Simulation summary

holmium(III) selenide in Fddd / HSE06 hybrid DFT (remark: 4f levels left out) / computed smallest direct gap: 2.00 eV
YGaTe<sub>3</sub> in Cmc2<sub>1</sub> / HSE06 hybrid DFT / computed smallest direct gap: 0.99 eV / computed electronic band gap E<sub>g</sub> with SOC included: 0.74 eV
Ag<sub>2</sub>SeF<sub>6</sub> in P4<sub>2</sub>/mnm / HSE06 hybrid DFT / computed smallest direct gap: 4.52 eV / computed electronic band gap E<sub>g</sub> with SOC included: 4.08 eV
chalcopyrite zinc germanium arsenide / HSE06 hybrid DFT / computed smallest direct gap: 1.02 eV / computed electronic band gap E<sub>g</sub> with SOC included: 0.93 eV [expt.: band gap = 1.16 eV (thermal gap, extrapolated to 0 K, conductivity), band gap = 1.16 eV (chalcopyrite)]
AcPtI in P-3m1 / HSE06 hybrid DFT / computed smallest direct gap: 1.18 eV
Mg<sub>2</sub>HgSe<sub>3</sub> in Cc / HSE06 hybrid DFT / computed smallest direct gap: 2.20 eV
YBiO<sub>3</sub> in R3c / HSE06 hybrid DFT / computed smallest direct gap: 4.70 eV / computed electronic band gap E<sub>g</sub> with SOC included: 4.14 eV / density: 7.03 g/cc / formation energy ΔE<sub>cp</sub> relative to the most competing phases: 64 meV atom⁻¹ [expt.: YBiO3 (defective fluorite-type cubic, Fm-3m): smallest direct gap = 3.6 eV (film, spectroscopic ellipsometry and optical transmission)]
Bi<sub>4</sub>Te<sub>3</sub>S<sub>3</sub> in R3m / HSE06 hybrid DFT / computed smallest direct gap: 0.76 eV / computed electronic band gap E<sub>g</sub> with SOC included: 0.00 eV [expt.: Bi2Te1.5S1.5 (alloy, R-3m): band gap = 0.2 eV (ARPES at 10-80 K)]
RaSi<sub>4</sub>O<sub>9</sub> in P321 / HSE06 hybrid DFT / computed smallest direct gap: 6.26 eV
Ni2SiO4 in Fd-3m / HSE06 hybrid DFT / computed smallest direct gap: 4.98 eV
BaV<sub>4</sub>O<sub>9</sub> in P2/c / r2SCAN+U / computed smallest direct gap: 1.14 eV / computed electronic band gap E<sub>g</sub> with SOC included: 1.14 eV
MgSc2O4 in Fd-3m / PBE0 / computed smallest direct gap: 6.50 eV / density: 3.54 g/cc / formation energy ΔE<sub>cp</sub> relative to the most competing phases: 39 meV atom⁻¹